Relaxed structures from a DFT study of Gd on In's site in In2O3 (Ia-3); C2-symmetric In site, neutral

They can include metastable forms, forms that only their symmetry keeps from distorting, and reference structures, such as a clean host or a free molecule. Many lattices were held, and may come from another functional.

A supercell with the defect (1 Gd, 31 In and 48 O atoms), relaxed in r2SCAN:
80
Lattice="0 0 -10.1756 0 10.1756 0 10.1756 0 0" pbc="T T T"
In 7.627 2.195 -10.172
O 3.708 1.366 -9.242
O 6.52 3.742 -9.206
O 1.425 6.414 -9.21
O 8.707 8.825 -9.205
O 4.135 8.668 -8.887
O 9.198 1.42 -8.831
O 0.974 3.648 -8.828
O 8.835 6.047 -8.756
O 6.073 6.494 -8.832
O 1.276 9.165 -8.792
O 6.42 0.965 -8.746
O 3.745 4.12 -8.749
In 5.103 2.563 -7.971
In 10.148 7.617 -7.982
Gd 2.878 0 -7.632
In 7.965 0 -7.631
In 2.2 5.088 -7.632
In 7.295 5.088 -7.631
In 10.148 2.558 -7.281
In 5.102 7.613 -7.293
O 1.277 1.012 -6.47
O 8.835 4.129 -6.507
O 3.745 6.056 -6.515
O 6.42 9.211 -6.516
O 4.136 1.508 -6.377
O 6.073 3.681 -6.431
O 0.974 6.527 -6.435
O 9.198 8.755 -6.432
O 8.708 1.351 -6.058
O 1.426 3.762 -6.053
O 6.521 6.434 -6.057
O 3.708 8.81 -6.022
In 5.099 0.019 -5.072
In 10.142 0.022 -5.069
In 2.529 2.229 -5.059
In 7.626 2.899 -5.079
In 0.003 5.098 -5.087
In 5.089 5.09 -5.087
In 2.551 7.286 -5.079
In 7.627 7.981 -5.091
O 6.517 1.353 -4.102
O 3.663 3.757 -4.103
O 8.747 6.436 -4.12
O 1.42 8.841 -4.135
O 3.738 0.979 -3.651
O 0.965 1.432 -3.722
O 9.208 3.667 -3.74
O 6.43 4.122 -3.657
O 1.346 6.063 -3.66
O 4.121 6.513 -3.745
O 6.062 8.753 -3.744
O 8.825 9.207 -3.658
In 5.088 2.547 -2.88
In 10.173 7.631 -2.9
In 2.195 0 -2.544
In 7.284 0 -2.544
In 2.889 5.088 -2.544
In 7.979 5.088 -2.544
In 10.173 2.545 -2.188
In 5.088 7.629 -2.207
O 8.826 0.969 -1.43
O 1.346 4.112 -1.428
O 6.431 6.054 -1.43
O 0.965 8.743 -1.365
O 3.738 9.197 -1.437
O 6.063 1.422 -1.343
O 4.121 3.663 -1.343
O 9.208 6.509 -1.347
O 1.42 1.334 -0.953
O 8.748 3.739 -0.968
O 3.663 6.419 -0.985
O 6.517 8.822 -0.985
In 2.551 2.89 -0.009
In 0.003 5.078 -0.001
In 5.089 5.086 0
In 7.626 7.276 -0.008
In 2.529 7.946 -0.029
In 5.099 10.156 -0.015
In 10.141 10.154 -0.018

A supercell with the defect (1 Gd, 63 In and 96 O atoms), relaxed in r2SCAN:
160
Lattice="-10.1756 -10.1756 0 -10.1756 0 -10.1756 0 -10.1756 -10.1756" pbc="T T T"
O -11.643 -11.523 -19.381
O -14.297 -13.839 -19.007
O -16.607 -16.232 -18.925
In -13.06 -15.258 -17.805
In -12.388 -10.176 -17.807
In -15.267 -12.718 -17.465
In -10.203 -7.619 -17.456
O -16.607 -14.293 -16.69
O -13.928 -11.147 -16.689
O -16.213 -18.844 -16.553
O -14.274 -16.672 -16.607
O -11.15 -11.597 -16.608
O -8.897 -9.167 -16.646
O -18.929 -16.593 -16.228
O -13.837 -13.914 -16.235
O -11.643 -8.829 -16.233
In -12.713 -17.457 -15.261
In -15.261 -15.259 -15.263
In -17.808 -13.062 -15.265
In -12.721 -12.375 -15.266
In -15.249 -20.332 -15.248
In -10.208 -10.156 -15.244
In -7.646 -7.948 -15.234
O -13.826 -18.999 -14.282
O -16.687 -16.594 -14.278
O -11.599 -13.916 -14.294
O -8.753 -11.512 -14.301
O -13.846 -8.831 -14.288
O -11.14 -16.685 -13.918
O -16.235 -13.832 -13.926
O -14.292 -11.601 -13.922
O -9.21 -8.745 -13.899
O -11.15 -6.514 -13.918
O -13.916 -16.231 -13.836
O -19.009 -14.29 -13.836
O -8.829 -14.291 -13.836
O -11.524 -11.147 -13.832
O -6.434 -9.197 -13.826
In -15.26 -17.802 -13.057
In -10.173 -12.719 -13.065
In -17.465 -15.263 -12.72
In -12.37 -15.263 -12.72
In -13.065 -10.173 -12.722
In -7.978 -10.175 -12.716
In -2.89 -10.178 -12.717
In -12.379 -5.088 -12.72
In -10.173 -17.808 -12.373
In -15.26 -12.725 -12.382
In -5.092 -12.717 -12.378
In -10.181 -7.63 -12.366
O -11.524 -19.38 -11.608
O -8.828 -16.236 -11.603
O -13.917 -14.296 -11.603
O -16.61 -11.154 -11.612
O -6.436 -11.147 -11.602
O -11.522 -9.207 -11.6
O -8.833 -6.061 -11.603
O -11.141 -13.842 -11.521
O -19.385 -11.606 -11.54
O -9.207 -11.603 -11.521
O -14.29 -8.752 -11.522
O -4.117 -8.75 -11.517
O -6.059 -6.52 -11.513
O -11.15 -3.662 -11.522
O -16.687 -13.933 -11.161
O -13.826 -11.528 -11.157
O -3.671 -11.52 -11.151
O -11.599 -16.611 -11.145
O -6.516 -13.919 -11.146
O -8.753 -8.834 -11.138
O -11.607 -6.433 -11.145
In -7.624 -17.46 -10.186
In -10.171 -15.269 -10.173
In -5.09 -15.261 -10.175
In -12.713 -13.07 -10.178
In -17.821 -12.404 -10.206
In -7.634 -12.377 -10.175
In -15.249 -10.195 -10.192
In -10.177 -10.178 -10.174
In -5.092 -10.175 -10.176
In -12.723 -7.979 -10.174
In -2.546 -7.977 -10.173
In -7.632 -7.29 -10.174
In -10.178 -5.093 -10.18
In -5.085 -5.092 -10.177
In -12.732 -2.892 -10.182
O -8.747 -13.923 -9.204
O -11.603 -11.524 -9.205
O -16.641 -8.809 -9.243
O -6.518 -8.833 -9.202
O -13.832 -6.429 -9.207
O -3.661 -6.437 -9.204
O -8.753 -3.758 -9.211
O -16.213 -11.684 -8.886
O -9.201 -16.699 -8.827
O -14.274 -13.855 -8.832
O -6.062 -11.603 -8.833
O -3.752 -9.204 -8.75
O -11.15 -8.75 -8.831
O -0.975 -8.755 -8.831
O -9.206 -6.517 -8.832
O -11.525 -4.123 -8.757
O -8.896 -1.009 -8.794
O -11.512 -14.299 -8.749
O -8.834 -11.149 -8.748
O -13.924 -9.212 -8.746
O -6.431 -6.058 -8.749
In -10.176 -12.721 -7.975
In -15.246 -7.612 -7.971
In -5.091 -7.633 -7.974
In -10.203 -2.557 -7.983
In -7.976 -15.265 -7.629
Gd -17.47 -10.176 -7.632
In -12.375 -10.176 -7.632
In -7.291 -10.176 -7.632
In -7.976 -5.087 -7.634
In -2.885 -5.094 -7.634
In -10.176 -7.63 -7.289
In -5.07 -2.564 -7.292
O -13.924 -11.139 -6.518
O -8.834 -9.202 -6.515
O -11.511 -6.053 -6.515
O -1.349 -6.053 -6.507
O -6.432 -4.119 -6.514
O -9.206 -13.833 -6.431
O -11.15 -11.601 -6.433
O -6.062 -8.749 -6.431
O -4.121 -6.512 -6.432
O -9.201 -3.652 -6.436
O -6.518 -11.518 -6.061
O -11.603 -8.828 -6.059
O -8.747 -6.428 -6.06
O -3.656 -3.747 -6.056
O -6.465 -1.367 -6.02
In -12.723 -12.372 -5.089
In -10.178 -10.174 -5.089
In -5.092 -10.176 -5.088
In -7.634 -7.974 -5.089
In -2.557 -7.283 -5.081
In -10.171 -5.083 -5.09
In -5.09 -5.09 -5.088
In -0.002 -5.082 -5.084
In -7.625 -2.892 -5.077
O -8.752 -11.517 -4.126
O -6.516 -6.433 -4.117
O -1.432 -3.743 -4.118
O -11.522 -11.144 -3.664
O -6.436 -9.204 -3.662
O -9.207 -8.748 -3.743
O -3.748 -6.057 -3.659
O -6.055 -3.668 -3.739
O -4.114 -1.423 -3.742
In -10.181 -12.721 -2.897
In -5.092 -7.634 -2.886
In -7.978 -10.176 -2.547
In -7.286 -5.088 -2.544
O -3.749 -4.118 -1.429
O -6.055 -6.508 -1.348
O -8.753 -8.839 -0.962
In -0.033 -0.02 -0.02

A supercell with the defect (1 Gd, 31 In and 48 O atoms), relaxed in HSE06:
80
Lattice="0 0 -10.1514 0 10.1514 0 10.1514 0 0" pbc="T T T"
In 7.609 2.189 -10.148
O 3.697 1.362 -9.216
O 6.503 3.732 -9.182
O 1.421 6.4 -9.187
O 8.688 8.804 -9.183
O 4.122 8.652 -8.862
O 9.173 1.417 -8.809
O 0.972 3.641 -8.806
O 6.059 6.479 -8.81
O 1.275 9.143 -8.771
O 6.405 0.964 -8.727
O 3.735 4.109 -8.73
O 8.813 6.035 -8.736
In 5.089 2.556 -7.953
In 10.125 7.6 -7.964
Gd 2.873 0 -7.614
In 7.946 0 -7.614
In 2.193 5.076 -7.614
In 7.275 5.076 -7.613
In 10.125 2.552 -7.263
In 5.089 7.595 -7.274
O 1.276 1.01 -6.456
O 8.813 4.116 -6.492
O 3.735 6.043 -6.498
O 6.405 9.187 -6.5
O 4.123 1.5 -6.365
O 6.059 3.673 -6.417
O 0.973 6.51 -6.421
O 9.173 8.735 -6.418
O 8.689 1.348 -6.044
O 1.421 3.752 -6.04
O 6.503 6.419 -6.045
O 3.696 8.789 -6.012
In 5.086 0.018 -5.06
In 10.119 0.02 -5.059
In 7.607 2.892 -5.067
In 0.002 5.086 -5.075
In 5.076 5.078 -5.075
In 2.544 7.268 -5.067
In 7.609 7.963 -5.079
In 2.523 2.222 -5.048
O 6.499 1.35 -4.091
O 3.654 3.747 -4.092
O 8.728 6.422 -4.109
O 1.415 8.819 -4.122
O 0.964 1.428 -3.714
O 9.183 3.659 -3.731
O 6.415 4.11 -3.65
O 1.343 6.05 -3.652
O 4.109 6.497 -3.736
O 6.05 8.733 -3.734
O 8.804 9.183 -3.651
O 3.728 0.978 -3.644
In 5.075 2.541 -2.875
In 10.148 7.613 -2.893
In 2.188 0 -2.538
In 7.265 0 -2.538
In 2.882 5.076 -2.538
In 7.96 5.076 -2.538
In 10.148 2.539 -2.183
In 5.075 7.611 -2.201
O 8.804 0.968 -1.425
O 1.343 4.101 -1.423
O 6.416 6.041 -1.425
O 0.964 8.724 -1.362
O 3.728 9.174 -1.432
O 6.05 1.418 -1.341
O 4.109 3.655 -1.34
O 9.183 6.493 -1.345
O 1.416 1.332 -0.953
O 8.728 3.73 -0.967
O 3.655 6.405 -0.984
O 6.498 8.801 -0.984
In 2.544 2.884 -0.009
In 0.002 5.066 -0.001
In 5.076 5.073 -0.001
In 7.607 7.259 -0.008
In 2.523 7.93 -0.028
In 5.086 10.134 -0.016
In 10.119 10.131 -0.017

A supercell with the defect (1 Gd, 31 In and 48 O atoms), relaxed in PBEsol:
80
Lattice="0 0 -10.1698 0 10.1698 0 10.1698 0 0" pbc="T T T"
In 7.623 2.192 -10.166
O 3.702 1.362 -9.231
O 6.514 3.739 -9.199
O 1.422 6.413 -9.202
O 8.704 8.82 -9.199
O 4.13 8.666 -8.88
O 9.191 1.418 -8.826
O 0.973 3.648 -8.822
O 8.829 6.045 -8.753
O 6.07 6.489 -8.827
O 1.278 9.164 -8.784
O 6.415 0.965 -8.743
O 3.742 4.116 -8.745
In 5.099 2.561 -7.968
In 10.143 7.615 -7.98
Gd 2.882 0 -7.628
In 7.961 0 -7.627
In 2.196 5.085 -7.627
In 7.289 5.085 -7.627
In 10.143 2.555 -7.275
In 5.099 7.609 -7.288
O 1.279 1.007 -6.47
O 8.829 4.124 -6.502
O 3.742 6.055 -6.51
O 6.415 9.204 -6.511
O 4.131 1.504 -6.376
O 6.069 3.68 -6.427
O 0.974 6.521 -6.432
O 9.191 8.752 -6.429
O 8.705 1.35 -6.056
O 1.423 3.757 -6.051
O 6.515 6.43 -6.055
O 3.702 8.808 -6.025
In 5.095 0.02 -5.07
In 10.136 0.022 -5.068
In 2.528 2.224 -5.057
In 7.622 2.899 -5.076
In 0.002 5.095 -5.084
In 5.085 5.087 -5.084
In 2.549 7.281 -5.077
In 7.622 7.978 -5.089
O 6.511 1.352 -4.098
O 3.662 3.754 -4.1
O 8.743 6.433 -4.117
O 1.417 8.836 -4.13
O 3.735 0.979 -3.653
O 0.965 1.429 -3.722
O 9.201 3.666 -3.738
O 6.426 4.119 -3.657
O 1.346 6.061 -3.66
O 4.117 6.508 -3.744
O 6.059 8.749 -3.742
O 8.82 9.2 -3.657
In 5.085 2.545 -2.881
In 10.167 7.627 -2.9
In 2.191 0 -2.542
In 7.277 0 -2.542
In 2.888 5.085 -2.543
In 7.976 5.085 -2.543
In 10.167 2.543 -2.185
In 5.084 7.624 -2.204
O 8.82 0.97 -1.427
O 1.346 4.109 -1.425
O 6.427 6.051 -1.428
O 0.965 8.74 -1.363
O 3.735 9.191 -1.433
O 6.059 1.419 -1.342
O 4.116 3.662 -1.342
O 9.202 6.505 -1.347
O 1.418 1.334 -0.954
O 8.743 3.737 -0.969
O 3.662 6.416 -0.985
O 6.511 8.817 -0.986
In 2.549 2.889 -0.008
In 0.002 5.075 -0.001
In 5.085 5.082 -0.001
In 7.622 7.27 -0.008
In 2.527 7.945 -0.028
In 5.095 10.15 -0.015
In 10.136 10.148 -0.017
